Computed values

At the PBE level, the (100) surface of LaScSi (I4/mmm) (8.7 Å film) shows a surface energy of 1.12 J/m².
At the MACE-MPA-0 (machine-learned potential) level, Sc2B2S5O (C2) shows a bulk modulus of 68 GPa.
According to PBEsol, the (010) AlCrB3 surface (Cm) (8.8 Å film) (remark: doubtful) has a work function of 4.41 eV.
According to PBE, the (010) In3NPAs surface (Cm) (8.1 Å film) has a surface energy of 0.51 J/m².
At the PBEsol level, Ag2Li2SO (Immm) (remark: doubtful: it includes the strain energy of another functional's geometry) shows an energy of mixing from LiAgO and LiAgS in the I4/mmm structure of 16.67 meV/atom.
According to r2SCAN+D3(BJ), Sc2ZnO4 (Fd-3m) has a calculated band gap of 3.68 eV.
According to PBEsol, P at the Si position in PbSiGe2 (Pmm2) (25% P) has a lattice constant a of 4.219 Å, a lattice constant b of 4.168 Å, a lattice constant c of 5.955 Å, a mean distance from the doped site to its 4 nearest neighbours of 2.588 Å and a change in volume per atom of 0.612 %.
At the PBE level, Li substituting for Zn (next to 3 S and 1 Se) in Zn2SSe (P3m1) (5.56% Li) shows a lattice constant a of 3.929 Å, a lattice constant c of 6.510 Å, a mean distance from the doped site to its 4 nearest neighbours of 2.448 Å and a change in volume per atom of -0.097 %.
Experimentally, bulk Te (hexagonal, P3121) has a band gap of 0.33 eV. According to PBE+D3(BJ), the (0001) trigonal tellurium surface (11.9 Å film) (remark: doubtful) has a calculated smallest direct gap of 0.652 eV.
At the r2SCAN level, a neutral vacant Ru site in RuWN (P4/nmm) (24-atom cell) shows a mean outward shift of the defect site's first shell of neighbours of -0.111 Å and a largest shift of a host atom of 0.665 Å.
At the PBE level, the (11-20) AlGaAsSb surface (P3m1) (10.6 Å film) shows an ionization potential of 4.87 eV.
In the lab, SnSSe (alloy, P-3m1) shows a band gap of 1.59 eV (nanostructure, diffuse reflectance). According to r2SCAN+D3(BJ), a sheet of Janus SnSSe (P3m1) (3 layers) has a calculated band gap of 0.94 eV.
According to PBEsol, Na substituting for Zr (site 2 of 2) in Zr3NbC4 (R-3m) (1 in 12) has a density of states within about 0.4 eV of the Fermi level of 0.275 states/eV per atom.
At the MACE-MPA-0+D3(BJ) (machine-learned potential) level, Cd3ZnO4 (P-43m) shows a highest zone-centre vibration of the computed cell of 489.7 cm⁻¹ and an energy of mixing from ZnO and CdO in the F-43m structure of 6.988 meV/atom.
At the PBE level, the (111) CoSr2H6 surface (Fm-3m) (12.9 Å film) shows a density of states within about 0.2 eV of the Fermi level of 0.223 states/eV per atom.
According to PET-OMAD-S (machine-learned potential), the (11-20) Al3GaPAs3 surface (R3m) (4.0 Å film) has a surface energy of 0.68 J/m².